| compound | space group | system | theory | result | experiment |
|---|---|---|---|---|---|
| Al2GaInN4 | R-3m | -3% [0001] uniaxial strain | PET-OMAD-S+D3(BJ) (machine-learned potential) | κl,avg (300 K) 15.23 W/(m·K); in-plane (⊥ c) lattice thermal conductivity at 300 K 16.43 W/(m·K); c-axis lattice thermal conductivity at 300 K 12.84 W/(m·K); average lattice thermal conductivity of the isotopically pure crystal at 300 K 15.31 W/(m·K) | - |
| AlB2N3 | Imm2 | - | PET-OMAD-S (machine-learned potential) | κl,avg (300 K) 131.4 W/(m·K); average lattice thermal conductivity of the isotopically pure crystal at 300 K 138.7 W/(m·K) | - |
| Ge (germanium) | C2/m | - | PET-OMAD-S (machine-learned potential) | κl,avg (300 K) 14.21 W/(m·K); average lattice thermal conductivity of the isotopically pure crystal at 300 K 15.01 W/(m·K) | Ge (diamond cubic, Fd-3m): thermal conductivity = 58.6 W/(m K) (298 K) |
| CdSiP2 (cadmium silicon diphosphide) | I-42d | - | PET-OMAD-S (machine-learned potential) | κl,avg (300 K) 10.71 W/(m·K); in-plane (⊥ c) lattice thermal conductivity at 300 K 10.99 W/(m·K); c-axis lattice thermal conductivity at 300 K 10.17 W/(m·K); average lattice thermal conductivity of the isotopically pure crystal at 300 K 11.02 W/(m·K) | thermal conductivity = 13.6 W/(m K) (295 K), thermal conductivity = 13.6 W/(m K) (chalcopyrite, single crystal) |
| Mg2ZnO3 | P3m1 | - | PET-OMat-S (machine-learned potential) | κl,avg (300 K) 31.59 W/(m·K); in-plane (⊥ c) lattice thermal conductivity at 300 K 38.89 W/(m·K); c-axis lattice thermal conductivity at 300 K 16.98 W/(m·K); average lattice thermal conductivity of the isotopically pure crystal at 300 K 33.93 W/(m·K) | - |
| AgAl2CuTe4 | I-4 | - | PET-MAD-S 1.6 (machine-learned potential) | κl,avg (300 K) 4.194 W/(m·K); in-plane (⊥ c) lattice thermal conductivity at 300 K 4.348 W/(m·K); c-axis lattice thermal conductivity at 300 K 3.887 W/(m·K); average lattice thermal conductivity of the isotopically pure crystal at 300 K 4.240 W/(m·K) | - |
| Al2B3N5 | R3m | at p = 20 GPa | PET-OMat-S (machine-learned potential) | κl,avg (300 K) 139.7 W/(m·K); in-plane (⊥ c) lattice thermal conductivity at 300 K 170.5 W/(m·K); average lattice thermal conductivity of the isotopically pure crystal at 300 K 149.3 W/(m·K) | - |
| AlB3GaN5 | R3m | at p = 20 GPa | PET-MAD-S 1.6 (machine-learned potential) | κl,avg (300 K) 101.0 W/(m·K); in-plane (⊥ c) lattice thermal conductivity at 300 K 132.2 W/(m·K); average lattice thermal conductivity of the isotopically pure crystal at 300 K 111.1 W/(m·K) | - |